Calculated properties

| Compound | Space group | Case | Method | Remark | Calculated band gap [eV] | measured |
|---|---|---|---|---|---|---|
| Pd-Au-Sn compound Pd3Au2Sn | P2/m | - | hybrid DFT (HSE06) | - | 0.00 | - |
| Sr-Mg-Ga-Al compound SrMgGaAl2 | Imm2 | - | HISS | - | 0.00 | - |
| chalcopyrite AgGaSe2 | - | - | hybrid DFT (HSE06) | - | 1.41 | band gap = 1.83 eV (direct) |
| FrRbLuInI6 | F-43m | - | DD-r2SCANH+SOC | - | 4.03 | - |
| Tl6AsPO8 | P3 | - | DD-r2SCANH | - | 4.25 | - |
| Mg4Te3Se | P63mc | - | hybrid DFT (HSE06) | - | 3.19 | - |
| ZrMo3CN | Imm2 | - | hybrid DFT (HSE06) | - | 0.00 | - |
| tantalum oxide Ta2O5 | Pmmn | under uniaxial strain of +2% in the [001] direction | hybrid DFT (HSE06) | - | 4.11 | unstrained Ta2O5 (phase not stated): band gap = 3.9 eV |
| Hf-Pd-Cu compound Hf2PdCu3 | P4mm | - | DFT-LDA | - | 0.00 | - |
| cadmium zinc selenide CdZn4Se5 | R3m | -2.25% (0001) biaxial strain, out-of-plane dimension fixed | revM11 | doubtful: the k-mesh, or the interpolation on it, may be too coarse | 7.82 | Cd0.2Zn0.8Se (alloy, zincblende, F-43m): band gap = 2.37 eV (film, 300 K, spectroscopic ellipsometry) |
| CdF2 | P3m1 | - | HSE06+D3(BJ) | - | 4.88 | CdF2 (Fm-3m): band gap = 8.0 eV (approximate value) |
| chalcopyrite MgGeP2 | - | - | HISS+SOC | - | 2.35 | MgGeP2 (sphalerite, F-43m): band gap = 2.0 eV |
| chalcopyrite AgGaTe2 | - | +1.2% [100]/[001] shear strain | DD-RSH-CAM | - | 1.35 | unstrained AgGaTe2 (chalcopyrite, I-42d): band gap = 1.32 eV (298 K, direct) |
| Y-Nb-Ga compound YNbGa | P4/nmm | - | LAK | - | 0.00 | - |
| CdPbSb2 | I-42d | - | TASK | - | 0.00 | - |
| sodium ruthenium bromide Na2RuBr6 | R-3 | - | hybrid DFT (HSE06) | doubtful | 1.49 | - |
| ZnS | P63mc | +1% biaxial strain in the (0001) plane | hybrid DFT (HSE06) | - | 3.27 | unstrained ZnS (phase not stated): band gap = 3.7 eV (298 K) |
| NaSbSe2 | R-3m | (11-20)-plane biaxial strain: -1.5% | hybrid DFT (HSE06) | - | 1.04 | unstrained NaSbSe2 (Fm-3m): band gap = 1.3 eV (298 K, approximate) |
| magnesium zinc oxide MgZn2O3 | I4/mmm | (001)-plane biaxial strain: +1.5% | hybrid DFT (HSE06) | - | 3.29 | MgZn2O3 (alloy, P63mc): band gap = 3.99 eV (film, optical transmission) |
| Pd-Pt-Ag compound PdPt3Ag4 | C222 | - | HISS | - | 0.00 | - |
| chalcostibite CuSbS2 | - | - | TPSSh | - | 1.49 | optical gap = 1.5 eV (surface oxidised to antimony oxide, optical measurements) |
| sodium molybdenum thallium fluoride NaMoTl2F6 | Fm-3m | +2% (111) biaxial strain, out-of-plane dimension fixed | GW (G₀W₀@r2SCAN) | - | 3.46 | - |
| Cd3Se2Te | Imm2 | - | B3LYP | - | 1.37 | - |
| MoCo2 | Immm | +3% biaxial strain in the (001) plane, other dimensions held | r2SCAN+rVV10 | - | 0.00 | - |
| CdCrSn | P4/nmm | - | hybrid DFT (HSE06) | - | 0.00 | - |
| Ga2AlP2As | P-3m1 | - | optPBE-vdW | - | 0.00 | - |
| indium aluminum nitride InAlN2 | I-42d | -1.5% strain along [001], no Poisson relaxation | BEEF-vdW | - | 1.39 | Al0.5In0.5N (alloy, wurtzite, P63mc): optical gap = 2.56 eV (film, sputtered on sapphire, degenerate n-type 10^20-10^21 cm-3, Burstein-Moss shifted) |
| In2Se5S | P1 | under uniaxial strain of -1% in the [001] direction | r2SCAN+D3(BJ) | - | 0.87 | - |
| scandium indium aluminum nitride ScInAl2N4 | R-3m | - | r2SCAN+rVV10 | - | 1.92 | - |
| Hf-Au-Al compound HfAuAl | F-43m | (001)-plane biaxial strain: +0.5% | DD-r2SCANH | - | 0.96 | - |
| actinium rhodium hydride AcRhH6 | R-3m | (0001)-plane biaxial strain: -2% | sX-LDA | - | 2.67 | - |
| potassium sodium lanthanum iodide KNa2LaI6 | R3 | (0001)-plane biaxial strain: +1.5% | hybrid DFT (HSE06) | - | 4.54 | - |